Ca2Al2O5 [Ima2], Pt substituting for Ca, 1 in 8 / LDA / theoretical widest gap near the Fermi level: 1.841 eV / theoretical gap between filled and empty levels: 1.841 eV
LiTlZnSe2 [P3m1], antimony on the selenium site (next to 1 Li and 3 Zn), 1 in 12 / HSE06 (remark: doubtful: the cells may be in different spin or electronic states, so their differences needn't come from the stated change) / theoretical widest gap near the Fermi level: 0.969 eV
Li4Ti5O12 [C2/c], gallium on the titanium site (site 1 of 3), 1 in 10 / DD-r2SCANH (remark: doubtful) / theoretical widest gap near the Fermi level: 3.428 eV [lab value: Li4Ti5O12 (alloy, Fd-3m): band gap = 3.14 eV (film, 295 K, spectroscopic ellipsometry)]
copper zinc tin sulfide (Cu2ZnSnS4) [I-42m], mercury on the zinc site, 1 in 4 / r2SCAN / theoretical widest gap near the Fermi level: 0.269 eV / theoretical gap between filled and empty levels: 0.269 eV
Y3TaO7 [Cmcm], strontium on the yttrium site (8-fold site), 1 in 12 / HSE06 (remark: doubtful: the cell's symmetry or starting geometry may have kept it from a lower structure) / theoretical widest gap near the Fermi level: 4.602 eV / theoretical gap between filled and empty levels: 0.000 eV / net spin moment of the cell: 1 μB / largest spin moment on one atom: 0.302 μB
MnAt2 [C2/m] / HSE06 / theoretical widest gap near the Fermi level: 2.765 eV / theoretical gap between filled and empty levels: 2.765 eV / largest spin moment on one atom: 4.703 μB
Al6P4AsSb [Pm], tellurium on the phosphorus site (site 4 of 4), 1 in 16 / HLE17 / theoretical widest gap near the Fermi level: 1.534 eV / theoretical gap between filled and empty levels: 0.000 eV
Sn2WMo2S10 [P1], neutral W-on-Mo antisite, 30-atom cell / TPSSh / theoretical widest gap near the Fermi level: 0.816 eV / theoretical gap between filled and empty levels: 0.816 eV
Ga3AlP4 [I-42m] / HISS / theoretical widest gap near the Fermi level: 2.565 eV / theoretical gap between filled and empty levels: 2.565 eV
InSiTe3 [P-31m], ruthenium on the silicon site, 1 in 6 / HSE06+D3(BJ) / theoretical widest gap near the Fermi level: 0.461 eV / theoretical gap between filled and empty levels: 0.461 eV
half-Heusler NbIrGe / rev-vdW-DF2 / theoretical widest gap near the Fermi level: 0.612 eV / theoretical gap between filled and empty levels: 0.612 eV
Cu2MnZrS4 [Fmm2], magnesium on the copper site, 1 in 8 / HSE06 / theoretical widest gap near the Fermi level: 1.284 eV / theoretical gap between filled and empty levels: 0.883 eV / net spin moment of the cell: 1 μB / largest spin moment on one atom: 4.447 μB